MoOs2Al [Fm-3m]
functional: LDA
K$_0$: 311 GPa

ordered In$_{0.5}$Ga$_{0.5}$S [No. 187], on the lattice of InGaSe2
functional: PET-OMAD-S+D3(BJ) (machine-learned potential)
K$_0$: 14 GPa

rocksalt HfC
functional: PBE
K$_0$: 241 GPa
lab value: bulk modulus = 241 GPa (298 K)

Cu$_2$PdH$_2$ [No. 139]
functional: SevenNet-0 (machine-learned potential)
K$_0$: 129 GPa

Pt$_3$Cu$_5$ [No. 10]
functional: EAM (force field)
K$_0$: 166 GPa

Pb$_2$CGe [No. 160]
functional: PET-MAD-S 1.6 (machine-learned potential)
K$_0$: 54 GPa

Li2ZnO4 [I41/amd]
functional: MACE-MPA-0 (machine-learned potential)
remark: doubtful: the cell is unstable against strain in DFT
K$_0$: 72 GPa

Al8Se5S3 [P3m1]
functional: PET-OMat-S+D3(BJ) (machine-learned potential)
K$_0$: 31 GPa

CdZnGeO4 [Imma]
functional: MACE-MPA-0 (machine-learned potential)
K$_0$: 136 GPa

HgCdSSe [No. 156]
functional: MACE-MPA-0 (machine-learned potential)
K$_0$: 43 GPa

ordered InSb$_{0.8}$As$_{0.2}$ [No. 44]
functional: PBE
K$_0$: 38 GPa

RuNiAl$_2$ [No. 123]
functional: PBEsol
K$_0$: 192 GPa

CaMgHf2P4 [P4/mmm]
functional: PBE
K$_0$: 98 GPa

ordered Hf$_{0.5}$Ti$_{0.5}$N [No. 187]
functional: SevenNet-l3i5 (machine-learned potential)
K$_0$: 277 GPa

ZrSiTe [P4/nmm]
functional: PBE
K$_0$: 37 GPa
lab value: bulk modulus = 40.9 GPa (single crystal, high-pressure single-crystal X-ray diffraction)

In$_4$C$_3$N [No. 221]
functional: PBEsol
K$_0$: 149 GPa

Co2Cu3Al2 [R3m]
functional: EAM (force field)
K$_0$: 84 GPa

TaVCN [No. 156]
functional: PBEsol
K$_0$: 322 GPa

Cd2HgS2Se [Imm2]
functional: PBE
K$_0$: 50 GPa

Pt$_6$AgZn [No. 123]
functional: PET-OMAD-S (machine-learned potential)
K$_0$: 223 GPa

ScIrAs [No. 189]
functional: PBEsol
K$_0$: 179 GPa

cubic MoO$_3$
functional: PET-MAD-S 1.6 (machine-learned potential)
K$_0$: 211 GPa

NaCl-type YS
functional: r2SCAN
K$_0$: 100 GPa
lab value: bulk modulus = 96.95 GPa

ThCu$_2$Si$_2$ [No. 129]
functional: PET-MAD-S 1.6 (machine-learned potential)
K$_0$: 118 GPa